Calculated properties

Ti2CuN in P63/mmc by DFT-r2SCAN → calculated band gap 0.0 eV
Ca7SbSi8Te8O48 in P1 by r2SCANh → calculated band gap 1.5 eV
KLaSi(CN2)4 in P21212 by DFT-HSE06 → calculated band gap 5.2 eV
Ag4Mg5 in No. 139 by DFT-r2SCAN → calculated band gap 0.0 eV
sulphuryl fluoride in No. 92 by DD-RSH-CAM → calculated band gap 12.6 eV
W2Sr3O9 in No. 15 by r2SCANh → calculated band gap 4.2 eV
Mo7Cu16O32Te in No. 23 by r2SCANh → calculated band gap 1.4 eV
Ti2Pr2O5S2 in No. 139 by DFT-HSE06 (remark: 4f levels left out) → calculated band gap 2.1 eV
PbZrSc in No. 129 by DFT-r2SCAN → calculated band gap 0.0 eV
CdCu2SiSeS3 in No. 8 by DFT-HSE06 → calculated band gap 2.1 eV
Ge8Se7S in No. 2 by DFT-HSE06 → calculated band gap 1.4 eV
V3BaO8 in No. 11 by r2SCAN+U → calculated band gap 1.7 eV
Li5Fe3Ti2O10 in P-1 by r2SCAN+U → calculated band gap 1.1 eV
PbMgP2 in No. 122 by G0W0 with spin-orbit coupling → calculated band gap 1.2 eV
ZnCd2MgTe4 in No. 82 by G0W0 with spin-orbit coupling → calculated band gap 2.2 eV
UTi4N4 in I4/m by DFT-r2SCAN → calculated band gap 0.0 eV
Al3InP4 in No. 215 by r2SCANh → calculated band gap 2.5 eV
CuRb3O2 in No. 14 by DFT-HSE06 → calculated band gap 3.1 eV
Sm3GaO6 in Cmc21 by DD-r2SCANH (remark: 4f levels left out) → calculated band gap 6.4 eV
Pd23ZnSb12Te12 in R3 by DFT-r2SCAN → calculated band gap 0.0 eV
In3ScS6 in No. 141 by DFT-HSE06 → calculated band gap 1.8 eV
InB15As8P8 in No. 5 by r2SCANh → calculated band gap 1.3 eV
PtICl in P-1 by DFT-HSE06 → calculated band gap 2.4 eV
zircon-type ScVO4 in I41/amd by DD-RSH-CAM → calculated band gap 5.5 eV [experiment: optical gap 3.49 eV (77 K, lowest band of the luminescence excitation spectrum)]